Formula	Symmetry	Functional	Volume [Å³ per atom]	experiment
Ru2TaIn	Fm-3m	DFT (r2SCAN)	15.8	-
cobalt sulfide CoS	R3m	DFT (r2SCAN)	13.2	CoS (P63/mmc): volume 12.66 Å³/atom (diffraction)